We ran HSEsol+SOC on VGe2 (Fddd) and found that its volume per atom is 13.9 Å³/atom.
When unstrained SiC (27-layer polytype, R3m) is measured, the volume is 10.34 Å³/atom (diffraction). When 27R-SiC (R3m) (+1% uniaxial strain along [0001]) is calculated with Tersoff (force field), the volume per atom is 10.4 Å³/atom.
We ran rVV10 on Ge₂S₃ (R-3, #148) (uniaxial [0001] strain of -2%) and found that its volume per atom is 21.5 Å³/atom.
When In₂MgSe₂Te₂ (P1, #1) is calculated with LDA, the volume per atom is 30.4 Å³/atom.